{"formula": "monoclinic TaNb₃As₄", "sg": "C2", "xc": "DFT-r2SCAN", "transverse sound velocity v_t of the polycrystalline aggregate [km/s]": 3.301, "θ_D from elastic constants [K]": 420.8}
{"formula": "tetragonal CuAgB₂S₄", "sg": "I-4", "xc": "DFT-r2SCAN", "transverse sound velocity v_t of the polycrystalline aggregate [km/s]": 3.181, "θ_D from elastic constants [K]": 428.9}
{"formula": "2H-SiC", "sg": "P63mc", "case": "started as wurtzite", "experiment": "SiC (3C, F-43m): Debye temperature 1200 K (300 K); SiC (phase not stated): transverse speed of sound 7.54 km/s (ceramic, armour-grade tile, density 3.152 g/cm3, ultrasonic)", "xc": "DFT-r2SCAN", "transverse sound velocity v_t of the polycrystalline aggregate [km/s]": 7.925, "θ_D from elastic constants [K]": 1191}
{"formula": "K3Tl2InI6", "sg": "Cm", "xc": "SevenNet-l3i5 (machine-learned potential)", "transverse sound velocity v_t of the polycrystalline aggregate [km/s]": 1.016, "θ_D from elastic constants [K]": 95.22}
{"formula": "SrAg2SiS3Se", "sg": "P1", "xc": "DFT-PBEsol", "transverse sound velocity v_t of the polycrystalline aggregate [km/s]": 1.921, "θ_D from elastic constants [K]": 229.7}
{"formula": "InSiCN", "sg": "P3m1", "xc": "DFT-r2SCAN", "transverse sound velocity v_t of the polycrystalline aggregate [km/s]": 4.349, "θ_D from elastic constants [K]": 617.5}
{"formula": "hexagonal Re₇Os", "sg": "P-6m2", "xc": "PET-OMAD-S (machine-learned potential)", "transverse sound velocity v_t of the polycrystalline aggregate [km/s]": 2.554, "θ_D from elastic constants [K]": 349.5}
{"formula": "orthorhombic AgInSn", "sg": "Ima2", "xc": "PET-OMat-S (machine-learned potential)", "transverse sound velocity v_t of the polycrystalline aggregate [km/s]": 1.507, "θ_D from elastic constants [K]": 175.2}
{"formula": "orthorhombic TaW₂Mo", "sg": "Imm2", "xc": "DFT-PBEsol", "transverse sound velocity v_t of the polycrystalline aggregate [km/s]": 2.769, "θ_D from elastic constants [K]": 365.5}
{"formula": "Ag3Tl3Te5Se", "sg": "Cm", "xc": "PET-MAD-S 1.6 (machine-learned potential)", "transverse sound velocity v_t of the polycrystalline aggregate [km/s]": 1.435, "θ_D from elastic constants [K]": 158.6}
{"formula": "triclinic RbSnScF₆", "sg": "P1", "xc": "DFT-r2SCAN", "remark": "doubtful", "transverse sound velocity v_t of the polycrystalline aggregate [km/s]": 1.740, "θ_D from elastic constants [K]": 223.3}
{"formula": "monoclinic Pt₆Cd₃Ag", "sg": "Pm", "xc": "PET-MAD-S 1.6 (machine-learned potential)", "transverse sound velocity v_t of the polycrystalline aggregate [km/s]": 1.700, "θ_D from elastic constants [K]": 223.9}
{"formula": "monoclinic BaSrSc₂Se₆", "sg": "Cm", "xc": "DFT-PBEsol", "transverse sound velocity v_t of the polycrystalline aggregate [km/s]": 1.761, "θ_D from elastic constants [K]": 192.7}
{"formula": "monoclinic Cd₃Zn₂SeS₃Te", "sg": "Cm", "xc": "DFT-PBEsol", "transverse sound velocity v_t of the polycrystalline aggregate [km/s]": 1.984, "θ_D from elastic constants [K]": 228.4, "hole eff. mass (directional harmonic avg.) [m_0]": 0.507}
{"formula": "trigonal Zn₅CdTe₆", "sg": "P31m", "xc": "bond-order (force field)", "transverse sound velocity v_t of the polycrystalline aggregate [km/s]": 1.911, "θ_D from elastic constants [K]": 208.9}
{"formula": "tetragonal Fe₆AlGe", "sg": "P4/mmm", "xc": "DFT-PBEsol", "transverse sound velocity v_t of the polycrystalline aggregate [km/s]": 3.195, "θ_D from elastic constants [K]": 470.7}
{"formula": "ZnAlInO4", "sg": "Imma", "xc": "SevenNet-0 (machine-learned potential)", "transverse sound velocity v_t of the polycrystalline aggregate [km/s]": 3.406, "θ_D from elastic constants [K]": 502.4}
{"formula": "orthorhombic Cs₂Rb₂AuI₂Br", "sg": "Cmmm", "xc": "DFT-PBEsol", "transverse sound velocity v_t of the polycrystalline aggregate [km/s]": 1.102, "θ_D from elastic constants [K]": 100.7}
{"formula": "orthorhombic MgCdZn₂Se₄", "sg": "Amm2", "xc": "DFT-PBEsol", "transverse sound velocity v_t of the polycrystalline aggregate [km/s]": 2.035, "θ_D from elastic constants [K]": 233.7}
{"formula": "monoclinic Rb₂AcYTe₄", "sg": "P2/m", "xc": "DFT-PBEsol", "transverse sound velocity v_t of the polycrystalline aggregate [km/s]": 1.716, "θ_D from elastic constants [K]": 167.3}
{"formula": "orthorhombic Al₄GaP₃Se₃", "sg": "Pmm2", "xc": "MACE-MPA-0 (machine-learned potential)", "transverse sound velocity v_t of the polycrystalline aggregate [km/s]": 3.057, "θ_D from elastic constants [K]": 356.4}
{"formula": "monoclinic Ba₂Ga₄Te₃Se₅", "sg": "Pm", "xc": "PET-OMat-S (machine-learned potential)", "transverse sound velocity v_t of the polycrystalline aggregate [km/s]": 1.655, "θ_D from elastic constants [K]": 170.9}
{"formula": "monoclinic ZnGa₂S₂Te₂", "sg": "C2", "xc": "DFT (LDA)", "transverse sound velocity v_t of the polycrystalline aggregate [km/s]": 2.264, "θ_D from elastic constants [K]": 258.0}
{"formula": "orthorhombic Al₃InAsBi₃", "sg": "Pmm2", "xc": "SevenNet-l3i5 (machine-learned potential)", "transverse sound velocity v_t of the polycrystalline aggregate [km/s]": 1.462, "θ_D from elastic constants [K]": 153.1}
{"formula": "orthorhombic Sr₂AgMg", "sg": "Amm2", "xc": "DFT-PBEsol", "transverse sound velocity v_t of the polycrystalline aggregate [km/s]": 1.563, "θ_D from elastic constants [K]": 161.3}
{"formula": "trigonal Pd₃Mg₂In", "sg": "P-3m1", "xc": "PET-OMAD-S (machine-learned potential)", "transverse sound velocity v_t of the polycrystalline aggregate [km/s]": 1.606, "θ_D from elastic constants [K]": 214.7}
{"formula": "orthorhombic magnesium titanate (MgTiO₃)", "sg": "Cmc2₁", "experiment": "MgTiO3 (R-3): Debye temperature 687 K (from elastic constants, from the density and sound velocities measured by Liebermann); MgTiO3 (ilmenite structure, R-3): transverse speed of sound 4.49 km/s (polycrystal)", "xc": "DFT-PBEsol", "transverse sound velocity v_t of the polycrystalline aggregate [km/s]": 5.047, "θ_D from elastic constants [K]": 767.4}
{"formula": "orthorhombic PbZn₃Se₂Te₂", "sg": "Amm2", "xc": "DFT-PBEsol", "transverse sound velocity v_t of the polycrystalline aggregate [km/s]": 1.732, "θ_D from elastic constants [K]": 191.7}
{"formula": "monoclinic ZnHg₃Se₄", "sg": "Cm", "xc": "PET-OMat-S+D3(BJ) (machine-learned potential)", "transverse sound velocity v_t of the polycrystalline aggregate [km/s]": 1.376, "θ_D from elastic constants [K]": 152.6}
{"formula": "triclinic Hg₆S₂Te₃Se", "sg": "P1", "xc": "Stillinger-Weber (force field)", "transverse sound velocity v_t of the polycrystalline aggregate [km/s]": 1.434, "θ_D from elastic constants [K]": 155.1}
{"formula": "Zn6STe5", "sg": "C222", "xc": "DFT-PBEsol", "transverse sound velocity v_t of the polycrystalline aggregate [km/s]": 2.128, "θ_D from elastic constants [K]": 237.9}
{"formula": "monoclinic Mg₂Zn₃Se₃TeS", "sg": "Cm", "xc": "DFT-PBEsol", "transverse sound velocity v_t of the polycrystalline aggregate [km/s]": 2.199, "θ_D from elastic constants [K]": 254.0}